Q: What does PET-OMat-S (machine-learned potential) give for MnCoAl2 (P4/mmm)?
A: The mean atomic volume is 12 Å³/atom.

Q: What does LDA give for H₄NI (P4/nmm, no. 129)?
A: The mean atomic volume is 12 Å³/atom.

Q: What does MACE-MPA-0 (machine-learned potential) give for ZrTi₂MoZn₂ (Cmmm, no. 65) (-3% uniaxial deformation along [001])?
A: The strain energy Es is 5.799 meV per atom and the uniaxial stress (+ tensile, − compressive) is -3.626 GPa.

Task: estimate the PET-OMat-S+D3(BJ) (machine-learned potential) result for In2Al3AsSb4 (Cm).
Answer: minimum optical phonon frequency ω_min at the Γ point (imaginary modes negative) 36.38 cm⁻¹

Task: estimate the PBEsol result for Na₂ScSbTe₄ (P2/m, no. 10).
Answer: mean atomic volume 30 Å³/atom

Task: estimate the r²SCAN+rVV10 result for Hg₂Zn₅S₇ (R3m, no. 160).
Answer: directional harmonic mean hole mass ⟨1/mh*⟩⁻¹ 0.471 m_e

Q: What does r2SCAN give for TlNiF₃ (Pm3̄m, no. 221) (with the lattice vectors of TlPdF₃)?
A: The modulus of rigidity (Hill average) is 25.55 GPa, the E_Hill is 64.57 GPa, the C11 is 71.00 GPa, the C12 is 32.82 GPa, the C44 is 31.05 GPa and the highest spin moment of any atom is 1.810 μB.

Task: estimate the LAK result for MgNbCo₂ (Fm3̄m, no. 225).
Answer: mean atomic volume 15 Å³/atom

Task: estimate the mBEEF result for ScFeC₂ (P4/nmm, no. 129) (remark: doubtful).
Answer: mean atomic volume 10 Å³/atom

Task: estimate the r2SCAN result for HfNbF6 (Fm-3m) (-0.5% biaxial strain in the (111) plane).
Answer: mean atomic volume 18 Å³/atom

Q: What does r2SCAN give for Ba₄Zr₃TiO₁₂ (P4/mmm, no. 123) (at a pressure of 2 GPa)?
A: The theoretical direct band gap is 2.461 eV.

Q: What does PBEsol give for brownmillerite Sr₂Fe₂O₅ (Pbcm, no. 57)?
A: The theoretical band gap is 0.0 eV.
Experimentally, Sr2Fe2O5 (Ima2) has a band gap of 2.0 eV (film, optical transmission edge).